According to PBE, orthorhombic O₄TaTl [Cmc2₁, no. 36] ((001) in-plane biaxial strain of +1.6%) has a lattice parameter along the a axis of 3.814 Å, a cell parameter along the b axis of 16.67 Å, a unit-cell parameter c of 5.527 Å, a density of 8.493 g/cc, a mean nearest-neighbour distance of 2.055 Å and a minimum first-shell coordination distance d_min of Tl of 2.307 Å.

According to PBE+U, orthorhombic F₄MnO₁₂V₇ [Amm2, no. 38] has a lattice parameter along the a axis of 12.19 Å, a cell parameter along the b axis of 6.347 Å and a unit-cell parameter c of 7.015 Å.

According to PBE, tetragonal HfSb₂SrTe₂ [P4mm, no. 99] has a lattice parameter along the a axis of 4.266 Å, a unit-cell parameter c of 9.527 Å, a density of 7.325 g/cc and a mean nearest-neighbour distance of 3.081 Å.

At the r²SCAN level, W3Mo5 [Cmm2] (+1.2% uniaxial strain along [100]) shows a lattice parameter along the a axis of 3.198 Å, a cell parameter along the b axis of 4.463 Å, a unit-cell parameter c of 17.81 Å, a density of 13.47 g/cc, a mean nearest-neighbour distance of 2.739 Å and a minimum first-shell coordination distance d_min of W of 2.742 Å.

At the r²SCAN level, rhombohedral Se₂SnZn [R3̄m, no. 166] shows a lattice parameter along the a axis of 4.002 Å, a unit-cell parameter c of 19.77 Å, a density of 6.214 g/cc and a mean nearest-neighbour distance of 2.778 Å.

At the PBEsol level, hcp technetium [P6₃/mmc, no. 194] (under uniaxial strain of +2.4% in the [11̄00] direction) shows a lattice parameter along the a axis of 2.766 Å, a unit-cell parameter c of 4.332 Å, a density of 11.52 g/cc, a mean nearest-neighbour distance of 2.677 Å, a minimum first-shell coordination distance d_min of Tc of 2.677 Å and a longest Tc–neighbour distance in the first coordination sphere of 2.766 Å. Experimentally, unstrained Tc (hcp, P63/mmc) has a = 2.735, c = 4.388 Å (298 K). Experimentally, unstrained Tc (hexagonal, P63/mmc) has a density of 11.5 g/cm³ (293.15 K).

According to PBEsol, trigonal MgO₂Zn [P3m1, no. 156] ((0001) in-plane biaxial strain of +1%) has a lattice parameter along the a axis of 3.300 Å, a unit-cell parameter c of 5.068 Å, a density of 4.228 g/cc, a mean nearest-neighbour distance of 1.981 Å, a minimum first-shell coordination distance d_min of Mg of 1.973 Å and a longest Mg–neighbour distance in the first coordination sphere of 1.995 Å.

At the PBE level, hexagonal AlBMn₆Sb [P6̄, no. 174] (↑↓↑↓ spin stacking of (0001) planes) shows a lattice parameter along the a axis of 6.624 Å, a unit-cell parameter c of 2.983 Å, a density of 7.166 g/cc and a mean nearest-neighbour distance of 2.312 Å.

According to PBEsol, hexagonal Ge₃N₈Si₃ [P6̄, no. 174] ((0001) in-plane biaxial strain of +0.8%) has a lattice parameter along the a axis of 7.896 Å, a unit-cell parameter c of 2.984 Å, a density of 4.268 g/cc, a mean nearest-neighbour distance of 1.772 Å, a minimum first-shell coordination distance d_min of Si of 1.745 Å and a longest Si–neighbour distance in the first coordination sphere of 1.759 Å.

At the PBEsol level, BaAlSiH [P3m1] shows a lattice parameter along the a axis of 4.308 Å, a unit-cell parameter c of 5.101 Å, a density of 3.916 g/cc and a mean nearest-neighbour distance of 2.144 Å. When BaAlSiH (P3m1) is measured, a = 4.309 Å (powder).

At the PBE level, monoclinic Ge₂MnMo [P2₁, no. 4] ((001) in-plane biaxial strain of -2%) shows a lattice parameter along the a axis of 4.835 Å, a cell parameter along the b axis of 4.784 Å, a unit-cell parameter c of 5.016 Å, a density of 8.476 g/cc, a mean nearest-neighbour distance of 2.475 Å and a minimum first-shell coordination distance d_min of Ge of 2.459 Å.

At the PBE level, monoclinic Ni₂PtRuSi₄ [Pm, no. 6] (under uniaxial strain of +3% in the [100] direction) shows a lattice parameter along the a axis of 5.687 Å, a cell parameter along the b axis of 3.134 Å, a unit-cell parameter c of 6.069 Å, a density of 8.073 g/cc, a mean nearest-neighbour distance of 2.362 Å and a minimum first-shell coordination distance d_min of Pt of 2.404 Å.

According to PBE, TiSi2O6 [C2] (-1.5% biaxial strain in the (001) plane) has a lattice parameter along the a axis of 9.331 Å, a cell parameter along the b axis of 4.977 Å, a unit-cell parameter c of 5.785 Å, a density of 2.473 g/cc, a mean nearest-neighbour distance of 1.651 Å and a minimum first-shell coordination distance d_min of Ti of 1.813 Å.

According to PBEsol, monoclinic F₃N₃Sc₄ [C2, no. 5] has a lattice parameter along the a axis of 10.14 Å, a cell parameter along the b axis of 5.103 Å, a unit-cell parameter c of 5.658 Å, a density of 3.655 g/cc, a mean nearest-neighbour distance of 2.067 Å and a conventional unit-cell parameter β of 120.0 °.

According to PBE, ScInN2 [Cm] has a lattice parameter along the a axis of 16.86 Å, a cell parameter along the b axis of 3.277 Å, a unit-cell parameter c of 5.663 Å, a density of 6.341 g/cc, a mean nearest-neighbour distance of 2.273 Å and a conventional unit-cell parameter β of 109.4 °.

According to PBEsol, a 2D sheet of Sc₂SeTe₂ has a lattice parameter along the a axis of 4.006 Å, a mean nearest-neighbour distance of 2.766 Å, a height difference Δz between the highest and lowest atoms of 6.648 Å, a minimum first-shell coordination distance d_min of Sc of 2.614 Å and a longest Sc–neighbour distance in the first coordination sphere of 2.999 Å.